Simulation summary

Measurements on Y3Al5O12 (Ia-3d) find a static permittivity of 10.6 (garnet). RPBE predicts that Y$_3$Al$_5$O$_{12}$ garnet has a static k value of 13.4. In experiments on MnMoO4 (C2/m), the static permittivity is 9.32 (polycrystal, 97% dense, microwave dielectric measurement). BLYP gives wolframite-type MnMoO$_4$ (P2/c, no. 13) a static k value of 26.3. In the lab, SmPO4 (P21/c) shows a static permittivity of 11.1 (ceramic, at microwave frequency). r2SCAN+rVV10 predicts that monoclinic SmPO$_4$ has a static k value of 10.7. Experimentally, Li2CO3 (C2/c) has a static permittivity of 4.9 (291 K, at 0.2 MHz). HSEsol predicts that zabuyelite (Li$_2$CO$_3$) has a static k value of 5.3. Experimentally, RbI (Fm-3m) has a static permittivity of 4.81 (NaCl type). revPBE predicts that rock-salt RbI (Fm-3m) has a static k value of 6.8. As measured, YInO3 (P63cm) has a static permittivity of 10 (hexagonal, 298 K, impedance analysis). r2SCAN0 gives YInO3 (P63cm) a static k value of 11.8. Measurements on LiGaO2 (Pna21) find a static permittivity of 8.5 (for longitudinal-wave transducer element). HSEsol gives LiGaO$_2$ (Pna2$_1$, no. 33) a static k value of 6.5. In the lab, Bi4Si3O12 (I-43d) shows a static permittivity of 13.7 (single crystal, dielectric measurement versus frequency). HSEsol predicts that eulytite (Bi$_4$Si$_3$O$_{12}$) has a static k value of 14.7. As measured, Bi2ZnB2O7 (Pba2) has a static permittivity of 18.3 (orthorhombic, single crystal, 298 K, component eps33, constant stress). RPBE gives Bi₂ZnB₂O₇ (Pba2) a static k value of 26.6. Measurements on ZnWO4 (P2/c) find a static permittivity of 16.6. r2SCAN+rVV10 gives wolframite-type ZnWO$_4$ a static k value of 17.3. As measured, BaSe (Fm-3m) has a static permittivity of 10.7. r2SCANh gives rock-salt BaSe (Fm-3m) a static k value of 11.9. When Na2W2O7 (Cmce) is measured, the static permittivity is 8.1 (ceramic, microwave frequency). r2SCAN+D3 predicts that Na2W2O7 (Cmce) has a static k value of 8.5. As measured, KClO4 (Pnma) has a static permittivity of 5.9 (295 K, dielectric measurement at 2 MHz). r2SCAN gives KClO4 (Pnma) a static k value of 5.8. In the lab, CsPbBr3 (Pnma) shows a static permittivity of 20.5 (MHz dielectric measurement). HSE06 gives orthorhombic CsPbBr3 (Pnma) a static k value of 31.0. LDA predicts that olivine LiMnPO$_4$ has a static k value of 9.8. Experimentally, BaTe4O9 (phase not stated) has a static permittivity of 17.5 (ceramic, microwave frequency (GHz)). r2SCAN+rVV10 predicts that BaTe$_4$O$_9$ (C2/c, no. 15) has a static k value of 18.5. Experiment gives HgIn2Te4 (I-42m) a static permittivity of 9.64 (defect stannite, single crystal, along c, 300 K, infrared reflectivity). r2SCAN+D3 predicts that HgIn2Te4 (I-42m) has a static k value of 14.3. Experiment gives CdSe (P63mc) a static permittivity of 10.6 (hexagonal, 298 K). HSEsol gives wurtzite CdSe a static k value of 9.2. In experiments on MgS (Fm-3m), the static permittivity is 11 (rock salt). PBE0 gives rock-salt MgS (Fm-3m) a static k value of 15.1. r2SCAN+rVV10, with HSE06's ε∞ predicts that BaMnO$_3$ (P6$_3$mc, no. 186) has a static k value of 29.8. In experiments on Bi4Ge3O12 (I-43d), the static permittivity is 16 (cubic, single crystal, unclamped). r2SCAN0 predicts that eulytite-type Bi$_4$Ge$_3$O$_{12}$ has a static k value of 13.8. In the lab, Be3Al2Si6O18 (P6/mcc) shows a static permittivity of 6.75 (beryl). r2SCAN+D4 gives Be$_3$Al$_2$Si$_6$O$_{18}$ beryl a static k value of 5.2. PBE gives BaZnF$_4$ (Cmc2$_1$, no. 36) a static k value of 14.3. Measurements on CaO (Fm-3m) find a static permittivity of 11.1 (infrared dielectric response). HSE06 gives rock-salt CaO a static k value of 14.1. Measurements on CoNb2O6 (Pbcn) find a static permittivity of 22 (ceramic, at 6.7 GHz). PBE+U gives columbite CoNb$_2$O$_6$ a static k value of 28.1. In experiments on CsCl (Pm-3m), the static permittivity is 7.2 (table mostly at 300 K). r2SCAN gives B2 CsCl a static k value of 7.4. Experiment gives BiSbO4 (C2/c) a static permittivity of 19.3 (powder, microwave dielectric measurement). r2SCAN+rVV10 gives kyawthuite (BiSbO$_4$) a static k value of 20.5. In experiments on CaTa4O11 (P6322), the static permittivity is 52.3 (along c, LCR meter). r2SCAN+D3 predicts that calciotantite (CaTa$_4$O$_{11}$) has a static k value of 36.4. In experiments on CsBr (Pm-3m), the static permittivity is 6.51 (298 K, at 1 MHz). PBE predicts that CsCl-type CsBr has a static k value of 9.7. In the lab, KMgF3 (Pm-3m) shows a static permittivity of 5.39 (single crystal, infrared reflectivity at room temperature). PBE0 predicts that parascandolaite (KMgF$_3$) has a static k value of 6.7. Experimentally, Sr3Ga3TaSi2O14 (P321) has a static permittivity of 11.8 (langasite type, single crystal, along a, 298 K). r2SCAN0 gives Sr3Ga3TaSi2O14 (P321) a static k value of 12.6. As measured, CdF2 (Fm-3m) has a static permittivity of 8.33 (fluorite, 298 K). PBEsol predicts that fluorite CdF2 (Fm-3m) has a static k value of 8.8.